Simulation summary

[GGA-PBE] RuCoPdSi6 (space group I4mm): atomic volume = 14.7 Å^3/atom
[optB86b-vdW] lead zirconium titanium oxide Pb2ZrTiO6 (space group Pmm2, #25), +1.5% uniaxial strain along [100]: calculated bandgap = 2.30 eV
[GGA-PBEsol] CuPt-ordered In2PAs (space group R3m) (remark: doubtful: the gap is so narrow that the bands may be crossed or inverted): calculated bandgap = 0.04 eV
[r²SCAN] FeCoNi2 intermetallic (space group I-4m2, #119): magnetic moment per atom = 1.52 μB per atom
[GGA-PBE] Ni2PtPd intermetallic (space group I4/mmm, #139): Drude plasma energy ħω_p along the c axis = 5.697 eV, product of resistivity and electron mean free path, averaged over directions = 6.010 10⁻¹⁶ Ω m², ρλ perpendicular to the c-axis = 5.707 10⁻¹⁶ Ω m², bulk resistivity × MFP, c direction = 6.727 10⁻¹⁶ Ω m²
[GGA-PBE] Mg2CdZn2O5 (space group R3m): atomic volume = 13.2 Å^3/atom
[GGA-PBE] MnP-type GePt (space group Pnma, #62), -0.5% biaxial strain in the (001) plane: atomic volume = 17.0 Å^3/atom [measured: unstrained GePt (Pnma): volume 16.14 Å³/atom (diffraction)]
[PET-MAD-S 1.6 (machine-learned potential)] C2SiTa (space group R3m, #160): heat of formation = -0.06 eV/atom